DFT results

When Cs$_4$RbAuO$_2$Te (space group P4/mmm) (with the lattice vectors of Cs$_4$RbAuO$_2$Se) is calculated with RS-DDH, the calculated band gap is 3.11 eV. When C$_6$Br$_6$ (space group P2$_1$/c) ((100) biaxial strain, ε = +0.75%) is calculated with N12, the calculated band gap is 2.50 eV. When magnesium aluminate spinel (space group Fd$\bar{3}$m) is calculated with DSH, the calculated band gap is 9.03 eV. When TaPd$_8$ (space group I4/mmm) is calculated with DFT-HSE06, the calculated band gap is 0.00 eV. When Hf3NbSe7Te (space group P3m1) is calculated with rev-vdW-DF2, the calculated band gap is 0.00 eV. We ran HISS on CS2 (space group P42/mnm) (at 0.5 GPa) and found that its calculated band gap is 3.87 eV. We ran SG4 on Pt6AlIn (space group P4/mmm) (P4/mmm order with 33% unlike pairs) and found that its calculated band gap is 0.00 eV. We ran N12 on BSiSbN$_4$ (space group R3) and found that its calculated band gap is 2.68 eV. When rutile tin dioxide (space group P4$_2$/mnm) is calculated with DFT (LDA), the calculated band gap is 0.83 eV. Measurements on SnO2 (P42/mnm) find a band gap of 3.5 eV (n-type electrode). We ran DFT-HSE06 on ZnRhSi$_2$ (space group P4/nmm) and found that its calculated band gap is 0.00 eV. We ran DFT-HSE06 on Lu6PdIn2 (space group P-62m) and found that its calculated band gap is 0.00 eV. We ran DFT-HSE06 on Fe13Ge3 (space group Pm-3m) (-0.75% biaxial strain in the (001) plane) and found that its calculated band gap is 0.00 eV. When wurtzstannite copper cadmium germanium sulfide ([001] axis strained uniaxially by +0.8%) is calculated with DFT-HSE06, the calculated band gap is 1.77 eV. In experiments on unstrained Cu2CdGeS4 (orthorhombic wurtzite-like, Pmn21), the band gap is 2.05 eV (quoted from earlier experiment). When Ge$_6$Se$_5$Te (space group C2/m) (1 GPa) is calculated with BEEF-vdW, the calculated band gap is 0.18 eV. We ran vdW-DF-C09 on Sn4SSeTe2 (space group P4/mmm) and found that its calculated band gap is 0.00 eV. When Cr$_2$Se$_2$ClI (space group Pmm2) ((001) biaxial strain, ε = +1%) is calculated with HSE12s, the calculated band gap is 1.13 eV. When TaPt$_5$ (space group C2/m) is calculated with PBEsol+SOC, the calculated band gap is 0.00 eV. When Ge$_4$Si$_7$C (space group Pm) is calculated with optB88-vdW, the calculated band gap is 0.00 eV. When NbVTi$_4$Si$_2$C$_8$ (space group Pm) is calculated with HSEsol, the calculated band gap is 0.00 eV. When InS (space group Pnnm) (+4.5% shear strain between [010] and [001]) is calculated with DFT-PBEsol, the calculated band gap is 0.79 eV. Experimentally, unstrained InS (Pnnm) has a band gap of 1.9 eV (single crystal, 300 K, optical measurements). We ran AM05 on CaNi$_2$AlAs (space group I$\bar{4}$m2) and found that its calculated band gap is 0.00 eV. When RuGeO$_4$ (space group Cmmm) is calculated with DFT-PBEsol, the calculated band gap is 0.00 eV. When Ag$_5$Au$_2$ (space group I4/mmm) ((100) biaxial strain, ε = +2%) is calculated with DFT-PBEsol, the calculated band gap is 0.00 eV. When CaSeF6 (space group C2/m) is calculated with DFT-r2SCAN, the calculated band gap is 4.95 eV.